DFT results

1. B2 iron monosilicide: DFT-r2SCAN calculated VBM–CBM gap 0.00 eV; vs experiment: FeSi (cubic B20, P213): band gap 0.07 eV (single crystal, infrared reflectivity)
2. Te4SO4 (space group P-1), nonmagnetic calculation: r2SCAN+rVV10 formation energy -0.72 eV atom⁻¹
3. Al5NiMg (space group Cmcm): DFT-r2SCAN formation energy -0.22 eV atom⁻¹
4. Rh3Fe2Nb (space group P4/nmm): DFT-r2SCAN theoretical density 10.16 g/cm3, energy above the convex hull of competing phases 74 meV/atom, cohesive energy of the solid 5.66 eV atom⁻¹, density of states at the Fermi level 0.43 per eV per atom
5. HfNi4Mg9Li2O16 (space group I4/mmm): DFT-r2SCAN calculated VBM–CBM gap 2.73 eV
6. magnesium metasilicate (MgSiO3) (space group Pnma): DFT-r2SCAN ε∞ (r2SCAN) 3.10; vs experiment: MgSiO3 (Pbca): electronic permittivity 2.66 (along c, 60 K, polarised infrared reflectance)
7. zinc metaborate (ZnB2O4) (space group R-3), nonmagnetic calculation: r2SCAN+U volume per atom 8.4 Å³ per atom
8. CmPS3 (space group P2_1/m): HSE06+D3 formation energy -1.21 eV atom⁻¹
9. FeCo2SbO6 (space group R3): r2SCAN+U volume per atom 10.8 Å³ per atom
10. YSiBO5 (space group P-1): DFT-r2SCAN volume per atom 9.0 Å³ per atom
11. Mn2CaF6 (space group Pbcn): r2SCAN+U theoretical density 3.74 g/cm3, energy above the convex hull of competing phases 11 meV/atom
12. WSnCoO6 (space group P-42_1m): r2SCAN+U+rVV10 theoretical density 7.48 g/cm3, energy above the convex hull of competing phases 32 meV/atom
13. VCrF7 (space group Cm): r2SCAN+U+rVV10 (remark: the magnetic order is undecided) net magnetic moment μ 0.22 Bohr magnetons per atom
14. Mn3CaO4 (space group Pmn2_1): DFT-HSE06 calculated VBM–CBM gap 2.27 eV
15. YMnScS4 (space group Imma): DFT-r2SCAN theoretical density 3.30 g/cm3, energy above the convex hull of competing phases 20 meV/atom, cohesive energy of the solid 5.26 eV atom⁻¹
16. PtP2S6 (space group C2/m): rev-vdW-DF2 interchain binding energy 120 meV/Å, single-chain energy per unit length above the bulk ground state 189 meV/Å